Computed values

r²SCAN predicts that the (101) surface of CoRhSi [Pnma] has a WF of 4.82 eV.
r²SCAN predicts that C1 Fe7 Ta1 [Cmmm] has a magnetocrystalline anisotropy field from self-consistent r2SCAN calculations of 1.7 T, a self-consistent magnetic hardness factor κ at the r2SCAN level of 0.69, a self-consistent r2SCAN energy-product limit of 655 kJ/m³ and a magnetization μ_0M (r2SCAN) of 1.81 T.
r2SCAN+U predicts that Cr1 Cu1 Ni2 O6 [I41/amd] has a calculated Eg^dir of 0.50 eV.
r²SCAN predicts that YRhHgZn3 [R3m] has a density of 9.67 g/cm³, an E_compound − E_competing phases of 9 meV per atom, an atomisation energy per atom of 2.89 eV atom⁻¹ and a total density of states (TDOS) at EF of 0.03 per eV per atom.
an optimally tuned hybrid (PBE-based, with a spin-orbit correction) gives Ba1 Cu1 Te3 Y1 [Cmcm] a calculated Eg,dir − Eg,fund (OT hybrid functional) of 0.41 eV.
r²SCAN predicts that a (01-12) slab of F6 Hf1 Pd1 [R-3] has a surface energy of 0.41 J/m2.
r²SCAN gives Mo5 Y1 [P6/mmm] a ΔEf of 0.26 eV atom⁻¹.
r²SCAN predicts that Bi3 Hf1 Ir4 O14 [R-3m] has a volume of 12.1 A^3/atom.
r2SCAN+rVV10 predicts that InSiPS2 [P2] has a ΔEf of -0.57 eV atom⁻¹.
r²SCAN predicts that Cu3 O3 Sc1 [P-1] has a ΔEf of -1.64 eV atom⁻¹.
r2SCAN+U predicts that Cu3 O6 Tl1 [Cmmm] has a bulk modulus of 172 GPa.
r²SCAN gives Mo1 N2 Sc1 [C2/m] a ΔEf of -1.29 eV atom⁻¹.
r²SCAN gives Mo1 N5 Ti3 [C2/m] a volume of 10.2 A^3/atom.
r²SCAN predicts that a (110) slab of Ge1 Mo1 O4 [P-1] has a valence band maximum below the vacuum level of 6.16 eV.
GGA-PBEsol predicts that Mn4 Mo1 Ta3 [Im-3m] has an ωln of 21.8 meV and a product λ⟨ω²⟩ of EPC constant and mean square phonon frequency of 201 meV².
r2SCAN+rVV10 gives hafnium molybdate (HfMo2O8) [C2/c] a magnetic moment per atom of 0.00 μ_B/atom.
HSE06+D3 predicts that Sn2MoO4 [P21/c] has a volume of 14.9 A^3/atom.
r2SCAN+rVV10 gives Fe2 S5 Sb1 Sc1 [P-1] a volume of 21.2 A^3/atom.
HSE gives Nb2V4O9 [Cc] (remark: the magnetic order is undecided) a magnetic moment per atom of 0.00 μ_B/atom.
r²SCAN gives W2Mo2Mn [R-3m] a ΔEf of 0.08 eV atom⁻¹.
r2SCAN+rVV10 predicts that B1 N1 O4 [P21] has a shear modulus G of 7 GPa and a modulus of elasticity of 17 GPa.
r²SCAN gives Mn1 N4 Ni1 Ti2 [Pc] a maximum atomic magnetic moment μ_max of 3.87 Bohr magnetons, a spontaneous magnetization of 0.00 T and an energy gain of the FM state over the most stable alternative spin configuration of -86.5 meV per magnetic atom.
HSE predicts that post-perovskite magnesium metagermanate [Cmcm] has a calculated Eg^dir of 4.75 eV. In experiments on MgGeO3 (Pbca), the optical gap is 5.68 eV (polycrystal, 295 K, diffuse reflectance).
r²SCAN gives cobalt distannide (CoSn2) [I4/mcm] a density of 9.04 g/cm³, an E_compound − E_competing phases of 112 meV per atom, an atomisation energy per atom of 3.64 eV atom⁻¹ and a total density of states (TDOS) at EF of 0.29 per eV per atom.
r2SCAN+U gives F7 Fe1 Se1 [Cmc21] a density of 3.42 g/cm³ and an E_compound − E_competing phases of 17 meV per atom.
r2SCAN+DMFT at 600 K with a fixed double counting, paramagnetic gives V4Pd21 [I4/m] (double counting: fixed, bands: r2scan, kelvin: 600) a charge gap of the paramagnetic DMFT solution of 0.0 eV, a largest long-lived local moment along one axis in paramagnetic DMFT of 0.97 Bohr magnetons and a largest DMFT instantaneous on-site magnetic moment (z component) of 2.12 Bohr magnetons.
r²SCAN gives Ti3VFe2C [Fd-3m] a density of 5.80 g/cm³, an E_compound − E_competing phases of 50 meV per atom, an atomisation energy per atom of 5.49 eV atom⁻¹ and a total density of states (TDOS) at EF of 0.71 per eV per atom.
r2SCAN+rVV10 predicts that NbP2Se7 [C2/m] has a volume of 26.6 A^3/atom.
r²SCAN predicts that Al1 Au6 Si1 [C2] has a volume of 18.1 A^3/atom.
r2SCAN+rVV10 gives ullmannite-type IrSbSe [P213] a shear modulus G of 92 GPa and a modulus of elasticity of 229 GPa.
r²SCAN gives strontium iodide (SrI2) [Fm-3m] a magnetic moment per atom of 0.00 μ_B/atom.
PBEsol+DMFT at 600 K with a fixed double counting, paramagnetic gives Al4 Fe3 Si1 [C2/c] (double counting: fixed, bands: pbesol, kelvin: 600) a charge gap of the paramagnetic DMFT solution of 0.0 eV, a correlation-induced mass enhancement calculated with DMFT of 2.25, a DMFT electronic specific heat coefficient per formula unit of 46.6 mJ/(mol K²), a largest long-lived local moment along one axis in paramagnetic DMFT of 0.97 Bohr magnetons and a largest DMFT instantaneous on-site magnetic moment (z component) of 1.85 Bohr magnetons.